HSE06 run on trigonal ordered Mg0.8Cd0.2Te [P3m1, no. 156] (remark: doubtful: it includes the strain energy of another functional's geometry) finished: heat of formation = -0.94 eV/atom
PBEsol run on monoclinic Co1 Mo1 Ni2 Si4 W1 [C2, no. 5], at 4 GPa finished: density of electronic states g(E) within roughly 0.4 eV on either side of the Fermi level = 0.507 states/eV per atom
r2SCAN run on monoclinic As3 Bi3 Nb4 Ta2 [Cm, no. 8] finished: cell volume per atom = 20.3 Å^3/atom
optB88-vdW run on hexagonal Ga1 Si1 Ta2 [P6_3/mmc, no. 194] finished: density of electronic states g(E) within roughly 0.2 eV on either side of the Fermi level = 0.578 states/eV per atom
r2SCAN run on monoclinic Ag1 Bi3 O6 [P2/m, no. 10] finished: average of the 4 shortest interatomic distances from the Ag site = 2.004 Å
LDA run on C14H14I6Sn [Cc], at 3 GPa (remark: doubtful: the gap is so narrow that the bands may be inverted) finished: mh* (harmonic average over directions) = 0.886 m₀
PBEsol run on orthorhombic Ni3 Ti2 [Cmcm, no. 63], +1% uniaxial strain along [100] finished: cell volume per atom = 12.5 Å^3/atom
RS-DDH run on monoclinic SnC2O4 (stannous oxalate) [C2/c, no. 15], -1.5% biaxial strain in the (001) plane finished: calculated minimum direct band gap = 4.590 eV
TM run on tetragonal Sn3 Y1 [I4/mmm, no. 139] (remark: doubtful: it includes the strain energy of another functional's geometry) finished: heat of formation = -0.56 eV/atom; vs measured: Sn3 Y1 (Pm-3m): formation enthalpy = -209.2 kJ/mol, or -0.5421 eV/atom (calorimetry)
HSE06 run on tetragonal Au3 Li4 Sb1 [I4/mmm, no. 139] finished: heat of formation = -0.53 eV/atom
rev-vdW-DF2 run on BiSeI [P21/m] finished: lowest optical-branch frequency at the BZ center (negative for an imaginary mode) = 37.73 1/cm
PBEsol run on monoclinic H1 In1 O1 Se1 [P2_1/m, no. 11] (remark: doubtful) finished: mh* (harmonic average over directions) = 0.357 m₀
r2SCAN run on rhombohedral Co8 Ta3 W1 [R3m, no. 160], no spin finished: calculated electronic band gap = 0.00 eV
r2SCAN run on CaZn2O3 [Immm], on the lattice of SrZn2O3 finished: bulk elastic modulus = 104 GPa
SevenNet-0 (machine-learned potential) run on tetragonal Au1 Ni2 Ti1 [P4/mmm, no. 123] finished: elastic stiffness constant C44 = 44.91 GPa, Poisson's ratio from the Hill-averaged bulk and shear moduli = 0.368, polycrystalline longitudinal sound velocity = 4.355 km s⁻¹, polycrystalline transverse sound velocity = 1.990 km s⁻¹, elastic Debye temperature θD = 280.1 K
GLLB-SC run on trigonal Ba2 Pb1 S3 [P-3m1, no. 164] finished: effective mass of electrons = 0.45 m₀
MACE-MPA-0 (machine-learned potential) run on Mn2BiSb3 [Fmm2] finished: cell volume per atom = 21.8 Å^3/atom
r2SCAN run on Li2InGaSe2Te2 [Fmm2] finished: cell volume per atom = 27.8 Å^3/atom
MACE-MPA-0 (machine-learned potential) run on tetragonal Ga1 Ni1 Y2 [P4/mmm, no. 123] finished: lowest optical-branch frequency at the BZ center (negative for an imaginary mode) = 83.67 1/cm
PET-OMat-S (machine-learned potential) run on orthorhombic Ni7 Pt3 [Amm2, no. 38] finished: heat of formation = -0.06 eV/atom; vs measured: Pt0.3Ni0.7 (alloy, Fm-3m): formation enthalpy = -7.811 kJ/mol (298 K, solid solution, from solid Pt and Ni)
r2SCAN run on orthorhombic N3 O1 Ta1 Y2 [Immm, no. 71] finished: unit cell dimension a = 3.884 Å, cell length b = 3.984 Å, cell parameter along the c axis = 12.26 Å, ρ_calc = 7.295 g/cm^3, average nearest-neighbor distance = 2.063 Å
Tersoff (force field) run on monoclinic Si (silicon) [C2/m, no. 12] finished: lowest optical-branch frequency at the BZ center (negative for an imaginary mode) = 119.3 1/cm
HSE06+D3 run on CO2 [P42/mnm], at 0.5 GPa finished: lowest optical-branch frequency at the BZ center (negative for an imaginary mode) = 97.33 1/cm
r2SCAN run on trigonal Ag1 Ir2 Rh3 [P3m1, no. 156], +1.5% uniaxial strain along [0001] finished: density of electronic states g(E) within roughly 0.2 eV on either side of the Fermi level = 1.239 states/eV per atom, strain energy Es = 2.799 meV atom⁻¹, uniaxial stress (+ tensile, − compressive) = 4.164 GPa